DFT results

r²SCAN+U run on Ca₃V₂O₇ [#36] finished: calculated E_gap = 0.20 eV
DFT-r2SCAN run on Zn2Os2O7 [I4122] finished: calculated E_gap = 0.21 eV
DFT-HSE06 run on ZrBr₄ [#13] finished: calculated E_gap = 3.78 eV
DFT-HSE06 run on Ba₂CrMn₂P₂O₂ [#139] finished: calculated E_gap = 1.47 eV
DD-RSH-CAM with spin-orbit coupling run on MgGeO₃ [#9] finished: calculated E_gap = 7.62 eV; vs measured: MgGeO3 (Pbca): optical gap = 5.68 eV (polycrystal, 295 K, diffuse reflectance)
r²SCAN+rVV10 run on GeB₂Se₅ [#132] finished: calculated E_gap = 1.57 eV
DFT-r2SCAN run on Mg₂NiB₂ [#127] finished: calculated E_gap = 0.00 eV
DFT-r2SCAN run on AlHf₂O₃ [#1] finished: calculated E_gap = 0.00 eV
DFT-HSE06 run on SnReCl6 [P-31c] finished: calculated E_gap = 2.16 eV
DFT-r2SCAN run on ordered Sc₀.₅Ga₀.₅N [#156] finished: calculated E_gap = 2.99 eV
DFT-r2SCAN run on Sr₃Cu₂O₄ [#59], no spin finished: calculated E_gap = 0.00 eV
r²SCAN+U run on Lu₅Cu₃O₁₂ [#7] finished: calculated E_gap = 0.44 eV
DFT-HSE06 run on Cs₄Ag₂TiWS₈ [#5] finished: calculated E_gap = 2.22 eV
r²SCAN+rVV10 run on GaNbSbO₅ [#15] finished: calculated E_gap = 0.26 eV
DD-r²SCANH run on Na₃VO₄ [#186] finished: calculated E_gap = 7.97 eV
DFT-HSE06 run on β-B₂O₃ [#36] finished: calculated E_gap = 10.64 eV; vs measured: B2O3 (amorphous): optical gap = 7.2 eV